Calculated properties

formula, space group, case, method, calculated band gap [eV], experimental value
(110) LaPd2Sn2 surface, C2/m, 13.0 Å thick film, PBEsol, 0.0, -
MgAg3Zn3, P63/m, -, HSE12, 0.0, -
ordered MgS0.5Se0.5, Pmn21, -, GW (G0W0@r2SCAN), 4.6, -
(11-20) BaZn2Sb2 surface, P-3m1, 9.1 Å thick film, HSE06, 1.2, -
SrNiGe2, Cmmm, -, WC, 0.0, -
(100) MgYAl4 surface, Immm, 8.9 Å thick film, LDA, 0.0, -
Nb5Mo4Ru, P4/mmm, -, HSE06, 0.0, -
(10-10) La6RuSn2 surface, P-62m, 7.3 Å thick film, r²SCAN, 0.0, -
(11-20) ordered ZnS0.75Te0.25 surface, R3m, 9.8 Å thick film, HSE12s+SOC, 2.4, -
(100) Pb3SSeTe surface, C2/m, 13.0 Å thick film, HSE06, 1.1, -
(100) Rb2CdSnTe4 surface, I-42m, 13.1 Å thick film, r²SCAN, 1.4, -
Sr2YTaO6, P21/c, "(010) surface, 8.8 Å film", HSE06, 4.8, "bulk Sr2YTaO6 (P21/c): optical gap = 4.7 eV (at room temperature, from the onset of optical absorption)"